First-principles data

r2SCAN run on orthorhombic Nb2Co3Cu (Ama2), (1 1 0) slab, 8.5 Å thick film finished: E_surf = 2.60 J/m2
PBEsol run on trigonal Ta3W2Mo2P7 (P3m1), Ti(W) defect (site 1 of 2), 1 of 6 replaced finished: substitutional energy = -1.76 eV
N12 run on purple plague (AuAl2) (Fm-3m) finished: density of states N(E) averaged over approximately E_F ± 0.4 eV = 0.288 states/eV per atom
PBEsol run on AlN (F-43m), Mn substituting for Al, 1 in 27 finished: net μ_spin per cell = 4 μB, largest on-site spin moment = 3.085 μB
PBEsol run on orthorhombic Ta5Si3 (Fmmm), Pd(Si) defect (9-fold site), 1 of 12 replaced finished: density of states N(E) averaged over approximately E_F ± 0.4 eV = 0.336 states/eV per atom
HSE06 run on tetragonal PbSe2 (I4/mcm), C(Se) defect, C doping level: 25% (remark: doubtful: the cell isn't fully relaxed) finished: calculated energy of the lowest unoccupied state relative to the highest occupied state = 0.153 eV
PET-OMAD-S (machine-learned potential) run on orthorhombic In7P3As4 (Imm2), V(In)^0 defect (site 4 of 4), 28-atom simulation cell, with respect to the elemental phases finished: formation energy = 3.56 eV
LDA run on La2Pd2In (P4/mbm), Ag substituting for Pd, 1 in 12 (remark: doubtful: it includes the strain energy of another functional's geometry) finished: substitutional energy = 1.06 eV
LDA run on monoclinic SrGeF (C2/m) finished: reciprocal of the direction-averaged inverse hole effective mass = 0.932 m_e
PBEsol+DMFT run on tetragonal La2MnZnN (P4/mmm), V(La)^0 defect, 30-atom supercell finished: largest persistent d-electron local moment in the paramagnet = 3.555 μB, largest instantaneous d-shell moment m_inst = 3.725 μB
MACE-MPA-0 (machine-learned potential) run on orthorhombic Zr2Ru2IrRh3 (Fmmm) finished: enthalpy of formation = -0.51 eV per atom
HSE06 run on rhombohedral CsAcTe2 (R-3m), (11-20) slab, 7.2 Å thick film finished: IP = 4.27 eV
rMS-RPBEl run on cubic double perovskite Cs2KInCl6, Pb(In) defect, 1 of 4 replaced finished: net μ_spin per cell = 0.997 μB, largest on-site spin moment = 0.263 μB
r2SCAN run on orthorhombic Mo2C (Pbcn), Cl(C) defect, 1 of 8 replaced finished: density of states N(E) averaged over approximately E_F ± 0.4 eV = 0.573 states/eV per atom
PBEsol run on monoclinic MgCd2Zn5O8 (Pm), V(Zn)^0 defect (site 3 of 5), 32-atom simulation cell, with respect to the elemental phases (remark: doubtful) finished: formation energy = 5.84 eV
HSE06 run on tetragonal LiTlSe2 (I-42d) finished: calculated largest E_g near the Fermi energy = 1.652 eV, calculated energy of the lowest unoccupied state relative to the highest occupied state = 1.652 eV
PBEsol run on tetragonal ZrTi6N7 (I4/mmm), C(N) defect (site 1 of 4), C doping level: 7.14% finished: density of states N(E) averaged over approximately E_F ± 0.4 eV = 0.396 states/eV per atom
PBEsol run on In8P6AsSb (Amm2), neutral In vacancy (next to 4 P), 32-atom cell finished: calculated largest E_g near the Fermi energy = 0.282 eV, calculated energy of the lowest unoccupied state relative to the highest occupied state = 0.000 eV
r2SCAN run on trigonal Pt7Cu2 (P-31m), V(Cu)^0 defect, 27-atom supercell finished: mean outward relaxation of the nearest neighbours around the defect = -0.025 Å, max. displacement of host atoms = 0.037 Å
LDA run on ScCo2C (P6222), neutral Co vacancy, 36-atom cell, from the pure elements (remark: doubtful: it includes the strain energy of another functional's geometry) finished: formation energy = 1.75 eV
r2SCAN+rVV10 run on powellite (CaMoO4), Lu(Ca) defect, Lu doping level: 25% finished: calculated largest E_g near the Fermi energy = 3.336 eV, calculated energy of the lowest unoccupied state relative to the highest occupied state = 0.000 eV [experimental value: undoped CaMoO4 (tetragonal scheelite, I41/a): band gap = 4.5 eV (single crystal, optical absorption)]
LDA run on trigonal PdAu3In3Sn3 (P3m1) (remark: doubtful) finished: density of states N(E) averaged over approximately E_F ± 0.4 eV = 0.344 states/eV per atom
LDA run on cubic ZnPb3Se4 (Pm-3m) (remark: doubtful) finished: density of states N(E) averaged over approximately E_F ± 0.4 eV = 0.190 states/eV per atom
r2SCAN run on Sc2PdCu2, thin film exposing the (110) face, thickness ≈ 12 Å, indices referred to the ordered cell, Au substituted for the outermost Cu finished: workfunction = 3.93 eV